Simulation summary

1. ordered BaZr0.5Ti0.5O3 in No. 225, -1% uniaxial strain along [111]: CHGNet 0.3.0 (machine-learned potential) mean atomic volume 14.1 Å³ per atom
2. CdHgSSe in P3m1, -1% biaxial strain in the (0001) plane: PET-OMAD-S (machine-learned potential) mean atomic volume 26.4 Å³ per atom
3. ScAlO3 in No. 140, at 8 GPa: PET-OMAD-S (machine-learned potential) mean atomic volume 9.0 Å³ per atom [experiment: ScAlO3 (Pnma) at ambient pressure: volume = 9.30 Å³/atom (293 K, diffraction)]
4. GaNbO4 in I-4m2: DFT-PBEsol mean atomic volume 12.2 Å³ per atom [experiment: GaNbO4 (C2): volume = 12.59 Å³/atom (diffraction)]